With rVV10, we obtain for Sb4Se4Br3Cl [Cm] a formation energy of -0.58 eV atom⁻¹.
Calculations on ZnPt2Rh [Cmmm] ((001) in-plane biaxial strain of -4.5%) with HSEsol (remark: doubtful) yield a density of electronic states g(E) within roughly 0.2 eV on either side of the Fermi level of 0.543 states/eV per atom.
With SevenNet-0 (machine-learned potential), we obtain for Li5Mg [P-62m] (remark: without LO-TO splitting) a maximum zone-center phonon frequency (no LO-TO splitting) of 223 cm⁻¹.
Calculations on MoCl6 [P-31m] with r²SCAN+D3(BJ) yield a calculated band gap of 1.11 eV.
Calculations on AlGaIn2Se4 [C2] with PBEsol yield a formation energy of -0.48 eV atom⁻¹.
With r²SCAN, we obtain for CaMgSn [Pnma] a mean atomic volume of 26.9 Å³ per atom. Measurements on it find a volume of 26.68 Å³/atom (diffraction).
Calculations on PbSiAs2 [I-42d] with AM05 yield a mean atomic volume of 24.3 Å³ per atom.
With r²SCAN+SOC, we obtain for BAl3P3As [Pm] a directionally averaged hole effective mass (harmonic mean) of 0.368 m0.
With PBEsol, we obtain for D022 VPd3 [I4/mmm] (+3% shear strain between [100] and [001]) a density of electronic states g(E) within roughly 0.2 eV on either side of the Fermi level of 0.834 states/eV per atom, an avg. Fermi velocity v_F of 2.893 10⁵ m/s, a spin polarization near E_F of 19.71 %, a highest spin moment of any atom of 0.326 Bohr magnetons, a strain energy of 5.009 meV atom⁻¹ and a shear component of the stress tensor of 3.794 GPa.
With PBEsol, we obtain for CaGeF6 [R-3] a static k value of 5.1.
Calculations on CdMg3Ti8 [C2/m] with HSE06 yield a calculated band gap of 0.00 eV.
With r²SCAN, we obtain for In3As2N [Cmc2_1] a mean interatomic distance between arsenic and its 4 nearest neighbouring atoms of 2.641 Å.
Calculations on CuYOTe [P4/nmm] (under an applied pressure of 5 GPa) with LDA (remark: doubtful: the result may owe much to the strain of another method's geometry) yield a calculated lowest direct band-gap energy E_dir of 1.854 eV.
With MN15, we obtain for hexagonal BN ((0001) in-plane biaxial strain of -2.4%) a calculated lowest direct band-gap energy E_dir of 7.744 eV. In the lab, BN (hexagonal (layered), P63/mmc) shows a smallest direct gap of 6.42 eV (film, 300 K, photocurrent excitation spectroscopy).
With HSE06, we obtain for In2Al3As5 [I-4m2] (at 1 GPa) a volume change of -1.410 %.
With r²SCAN+SOC, we obtain for chalcopyrite CdSnP2 [I-42d] a formation energy of -0.18 eV atom⁻¹. Experimentally, it has a formation enthalpy of -89.8 kJ/mol.
Calculations on Zn2MgO3 [I-4m2] (under an applied pressure of 5 GPa) with rSCAN yield a calculated band gap of 2.05 eV. In the lab, Zn2MgO3 (alloy, P63mc) shows a band gap of 3.99 eV (film, optical transmission).
Calculations on Al4NiRh3 [P4/mmm] with MACE-MPA-0 (machine-learned potential) yield a lowest optical phonon frequency at Γ (imaginary shown as negative) of 88.11 cm⁻¹.
Calculations on TiAg2MgSe4 [I-4] with PBEsol yield a formation energy of -0.66 eV atom⁻¹.
Calculations on In2Ga2NSb3 [P3m1] (on the lattice of In2Al2NSb3) with PBEsol yield a density of electronic states g(E) within roughly 0.2 eV on either side of the Fermi level of 0.196 states/eV per atom.
Calculations on AgK2OI [P4/mmm] with PBEsol (remark: without LO-TO splitting) yield a maximum zone-center phonon frequency (no LO-TO splitting) of 576 cm⁻¹.
Calculations on Al4Ru2Ti3Sc3 [I4/mmm] with r²SCAN+D3(BJ)-ATM yield a mean atomic volume of 16.5 Å³ per atom.
With PBEsol, we obtain for MoNbZrP3 [R3] a lowest optical phonon frequency at Γ (imaginary shown as negative) of 184.7 cm⁻¹.
Calculations on Al4N3P [Cm] with AM05 (remark: doubtful: it includes the strain energy of another functional's geometry) yield a formation energy of -1.01 eV atom⁻¹.
With HSE06, we obtain for γ2′-CdAu a formation energy of -0.21 eV atom⁻¹. Experimentally, CdAu (Pm-3m) has a formation enthalpy of -37.8 kJ/mol, or -0.196 eV/atom.
Calculations on W3Ta2Mo [P4/mmm] with HSE06 yield a density of electronic states g(E) within roughly 0.2 eV on either side of the Fermi level of 0.384 states/eV per atom.
With TPSS, we obtain for Ru3Nb [Pmm2] (in the MoRu3 lattice) a density of electronic states g(E) within roughly 0.2 eV on either side of the Fermi level of 1.096 states/eV per atom and an avg. Fermi velocity v_F of 3.656 10⁵ m/s.
With PET-OMat-S (machine-learned potential), we obtain for Fe3CoNi2Zn2N2 [Fmmm] a Debye temperature derived from elastic moduli of 476.0 K.
With HSE06, we obtain for Sc2Ga2InN5 [Immm] a maximum phonon frequency at Γ (simulation cell) of 693.0 cm⁻¹.
Calculations on Au3Ba2Si [Pmm2] with PET-MAD-S 1.6 (machine-learned potential) yield a formation energy of -0.75 eV atom⁻¹.
With PET-OMat-S (machine-learned potential), we obtain for Ga [R-3m] (under an applied pressure of 3 GPa) (remark: without LO-TO splitting) a maximum zone-center phonon frequency (no LO-TO splitting) of 276 cm⁻¹. In experiments on Ga (Cmce) at ambient pressure, the highest zone-centre phonon is 246 cm⁻¹ (Raman scattering).
Calculations on AgAu2W [P4/mmm] with r²SCAN yield an in-plane ρ_0 × λ (⊥ c) of 8.569 10⁻¹⁶ Ω m² and a (ρλ)_c of 18.30 10⁻¹⁶ Ω m².